Computed values

Calculations on SrFeO₃ (strontium ferrate(IV)) in R3̄m with r²SCAN yield a maximum local moment m_max of 3.51 μ_B, a μ0M of 0.61 T, an absolute value of the spin polarization at EF of 100 % and a lowest energy among non-FM spin configurations, referenced to FM of 13 meV per magnetic atom. Experiment gives SrFeO3 (Pm-3m) a saturation moment per atom of 0.7 μB (in a saturating field, 4 K, pulsed-field magnetization along [111]). Experiment gives SrFeO3 (perovskite, Pm-3m) an ordered moment of 2.7 μB (for Fe, 77 K, helical spin structure).

With r2SCAN+U+rVV10, we obtain for CoBr₂·2H₂O in C2/m a maximum local moment m_max of 2.56 μ_B, a μ0M of 0.00 T and a lowest energy among non-FM spin configurations, referenced to FM of -2 meV per magnetic atom.

With r²SCAN, we obtain for NaPb₂GdTe₄ in I4/mmm a maximum local moment m_max of 7.04 μ_B, a μ0M of 0.00 T and a lowest energy among non-FM spin configurations, referenced to FM of -5 meV per magnetic atom.

With GGA-PBE, we obtain for CrRh₆SnC in F4̄3m a maximum local moment m_max of 2.92 μ_B, a μ0M of 0.21 T, an absolute value of the spin polarization at EF of 27 % and a lowest energy among non-FM spin configurations, referenced to FM of 147 meV per magnetic atom.

With GGA-PBE, we obtain for GdTaB₃ in P2₁/m a maximum local moment m_max of 6.93 μ_B, a μ0M of 0.00 T, an absolute value of the spin polarization at EF of 0.0 % and a lowest energy among non-FM spin configurations, referenced to FM of -6 meV per magnetic atom.

With r2SCAN+U, we obtain for Ni2MnF6 in P-421m a maximum local moment m_max of 4.22 μ_B, a μ0M of 0.00 T and a lowest energy among non-FM spin configurations, referenced to FM of -23 meV per magnetic atom.

Calculations on G-phase Mn₆Ni₁₆Si₇ with r2SCAN+rVV10 (remark: the magnetic order is undecided) yield a maximum local moment m_max of 3.81 μ_B, a μ0M of 0.90 T and an absolute value of the spin polarization at EF of 5 %.

With r²SCAN, we obtain for inverse Heusler Ti₂CoGa a maximum local moment m_max of 1.22 μ_B, a μ0M of 0.41 T and an absolute value of the spin polarization at EF of 99 %.

With r²SCAN, we obtain for Fe₃Zn in Pm3̄m a maximum local moment m_max of 2.74 μ_B, a μ0M of 1.88 T, an absolute value of the spin polarization at EF of 75 % and a lowest energy among non-FM spin configurations, referenced to FM of 134.6 meV per magnetic atom.

With r2SCAN+rVV10, we obtain for NaNi₂F₆ in C2 a maximum local moment m_max of 1.76 μ_B, a μ0M of 0.00 T and a lowest energy among non-FM spin configurations, referenced to FM of -15 meV per magnetic atom.

Calculations on Ca₃IrO₆ in P2₁/c with r²SCAN yield a maximum local moment m_max of 1.17 μ_B, a μ0M of 0.00 T and a lowest energy among non-FM spin configurations, referenced to FM of -35 meV per magnetic atom.

With r²SCAN, we obtain for Mn₅TiN₄ in P4/mmm (remark: the magnetic order is undecided) a maximum local moment m_max of 3.43 μ_B, a μ0M of 0.00 T, an absolute value of the spin polarization at EF of 0.0 % and a lowest energy among non-FM spin configurations, referenced to FM of -151 meV per magnetic atom.

Calculations on Ni₄PdPt in C2/m with GGA-PBEsol yield a maximum local moment m_max of 0.73 μ_B, a μ0M of 0.55 T, an absolute value of the spin polarization at EF of 78 % and a lowest energy among non-FM spin configurations, referenced to FM of 53 meV per magnetic atom.

Calculations on La3Ti2O7 in I4/mmm with r²SCAN yield a maximum local moment m_max of 0.43 μ_B, a μ0M of 0.00 T, an absolute value of the spin polarization at EF of 0.0 % and a lowest energy among non-FM spin configurations, referenced to FM of -20 meV per magnetic atom.

Calculations on Sr2ScOsO6 in P4/mmm with r²SCAN yield a maximum local moment m_max of 1.14 μ_B, a μ0M of 0.00 T and a lowest energy among non-FM spin configurations, referenced to FM of -202.4 meV per magnetic atom. In the lab, Sr2ScOsO6 (P21/c) shows an ordered moment of 1.6 μB (powder, for Os, neutron diffraction).

Calculations on Na₂Rh₂F₁₃ in P1 with r²SCAN yield a maximum local moment m_max of 1.04 μ_B, a μ0M of 0.04 T, an absolute value of the spin polarization at EF of 7 % and a lowest energy among non-FM spin configurations, referenced to FM of -26 meV per magnetic atom.

With r2SCAN+rVV10, we obtain for monoclinic nickel tungstate a maximum local moment m_max of 1.63 μ_B. In the lab, it shows an ordered moment of 2.25 μB (for Ni, by neutron diffraction, on a single crystal).

With r²SCAN, we obtain for cubic Heusler Rh₂CoSn a maximum local moment m_max of 2.14 μ_B, a μ0M of 0.57 T, an absolute value of the spin polarization at EF of 31 % and a lowest energy among non-FM spin configurations, referenced to FM of 83 meV per magnetic atom. Experimentally, Rh2CoSn (phase not stated) has a saturation moment per atom of 0.61 μB (4.2 K, at 66 kOe).

With r²SCAN, we obtain for LuYMn2Co8 in P6/mmm a maximum local moment m_max of 3.27 μ_B, a μ0M of 1.32 T, an absolute value of the spin polarization at EF of 60 % and a lowest energy among non-FM spin configurations, referenced to FM of 100 meV per magnetic atom.

Calculations on ZrCo₃BeB in P6/mmm with r²SCAN yield a maximum local moment m_max of 0.62 μ_B, a μ0M of 0.06 T, an absolute value of the spin polarization at EF of 15 % and a lowest energy among non-FM spin configurations, referenced to FM of -4 meV per magnetic atom.

Calculations on GdCuO2 in R-3m with GGA-PBE yield a maximum local moment m_max of 6.79 μ_B, a μ0M of 0.00 T and a lowest energy among non-FM spin configurations, referenced to FM of -6 meV per magnetic atom.

Calculations on La₃V₄O₁₂ in Pmmm with GGA-PBE yield a maximum local moment m_max of 0.77 μ_B, a μ0M of 0.00 T, an absolute value of the spin polarization at EF of 0.0 % and a lowest energy among non-FM spin configurations, referenced to FM of -53 meV per magnetic atom.

Calculations on VCoB₈ in Fdd2 with r²SCAN yield a maximum local moment m_max of 0.52 μ_B, a μ0M of 0.09 T, an absolute value of the spin polarization at EF of 13 % and a lowest energy among non-FM spin configurations, referenced to FM of 15 meV per magnetic atom.

Calculations on BiMnRuO₆ in P3̄1c with r²SCAN yield a maximum local moment m_max of 2.44 μ_B, a μ0M of 0.00 T and a lowest energy among non-FM spin configurations, referenced to FM of -92.5 meV per magnetic atom.